Simulation summary

TiSiO4 [Pnc2] was studied in GGA-PBEsol, where its transverse speed of sound in a polycrystal equals 5.195 km/s and its elastic Debye temperature equals 835.3 K.
Within GFN1-xTB (tight binding), MoW3Se12 [R-3] is found to have a transverse speed of sound in a polycrystal of 2.694 km/s and an elastic Debye temperature of 324.2 K.
Within r²SCAN, MgSO4 [Pmn21] is found to have a transverse speed of sound in a polycrystal of 4.066 km/s and an elastic Debye temperature of 612.0 K.
Within r²SCAN, Mn2WSi [Ama2] is found to have a transverse speed of sound in a polycrystal of 3.428 km/s and an elastic Debye temperature of 496.2 K.
Li3Co4Ni2Ge3 [Imm2] was studied in PET-OMat-S (machine-learned potential), where its transverse speed of sound in a polycrystal equals 3.281 km/s and its elastic Debye temperature equals 487.4 K.
Nb3VNi4 [I4mm] was studied in PET-OMat-S (machine-learned potential), where its transverse speed of sound in a polycrystal equals 2.380 km/s and its elastic Debye temperature equals 331.3 K.
Cs2ZnGeCl6 [Fm-3m, no. 225] was studied in LDA, where its transverse speed of sound in a polycrystal equals 2.292 km/s and its elastic Debye temperature equals 259.4 K.
Within MACE-MPA-0 (machine-learned potential), Mg2AlGaAs2O2 [Pc] is found to have a transverse speed of sound in a polycrystal of 2.547 km/s and an elastic Debye temperature of 329.3 K.
Experimentally, RuAl2 (orthorhombic TiSi2 type, Fddd) has a Debye temperature of 520 K (ceramic, from elastic constants, ultrasonic pulse echo). Within GGA-PBEsol, RuAl2 [Cmcm] is found to have a transverse speed of sound in a polycrystal of 3.916 km/s and an elastic Debye temperature of 541.9 K.
Within GGA-PBEsol, Li3NbSe2Te2 [Cmm2, no. 35] is found to have a transverse speed of sound in a polycrystal of 1.123 km/s and an elastic Debye temperature of 117.6 K.
Mg3Zn2S3Se2 [Cm, no. 8] was studied in MACE-MPA-0 (machine-learned potential), where its transverse speed of sound in a polycrystal equals 2.593 km/s and its elastic Debye temperature equals 302.3 K.
Within SevenNet-l3i5 (machine-learned potential), MgZnGeO4 [Imma, no. 74] is found to have a transverse speed of sound in a polycrystal of 3.864 km/s and an elastic Debye temperature of 584.6 K.
Al2TeS2 [Cc, no. 9] was studied in PET-OMat-S (machine-learned potential), where its transverse speed of sound in a polycrystal equals 2.453 km/s and its elastic Debye temperature equals 276.7 K.
Cs4Ba3SrBi4 [I-42m, no. 121] was studied in PET-OMAD-S (machine-learned potential), where its transverse speed of sound in a polycrystal equals 1.046 km/s and its elastic Debye temperature equals 93.04 K.
Zn3Se2Te [Pmm2, no. 25] was studied in GGA-PBEsol, where its transverse speed of sound in a polycrystal equals 2.208 km/s and its elastic Debye temperature equals 254.2 K.
Within BLYP, MgCd2Zn2S5 [Imm2, no. 44] is found to have a transverse speed of sound in a polycrystal of 2.449 km/s and an elastic Debye temperature of 280.9 K.
Within GGA-PBEsol, IrGaS [Pmn2_1, no. 31] is found to have a transverse speed of sound in a polycrystal of 2.968 km/s and an elastic Debye temperature of 390.1 K.
Sr2CuAuO4 [P4/mmm, no. 123] was studied in GGA-PBEsol, where its transverse speed of sound in a polycrystal equals 2.184 km/s and its elastic Debye temperature equals 296.6 K.
Within PET-MAD-S 1.6 (machine-learned potential), K4Cu4Se3S [Imm2] is found to have a transverse speed of sound in a polycrystal of 2.517 km/s and an elastic Debye temperature of 289.4 K.
Within Stillinger-Weber (force field), Cd3ZnHgSe3Te2 [Cm] is found to have a transverse speed of sound in a polycrystal of 1.959 km/s and an elastic Debye temperature of 212.1 K.
RbKLiBi [P2_1/m, no. 11] was studied in GGA-PBEsol, where its transverse speed of sound in a polycrystal equals 1.405 km/s and its elastic Debye temperature equals 138.3 K.
Within GGA-PBEsol, Mn9Co2Pt [P-3m1, no. 164] is found to have a transverse speed of sound in a polycrystal of 3.850 km/s and an elastic Debye temperature of 579.8 K.
Within HSE12, PbGa2S2Se2 [Cccm, no. 66] is found to have a transverse speed of sound in a polycrystal of 1.969 km/s and an elastic Debye temperature of 222.9 K.
Within r²SCAN, MgBeSe2 [Cm, no. 8] is found to have a transverse speed of sound in a polycrystal of 2.819 km/s and an elastic Debye temperature of 337.8 K.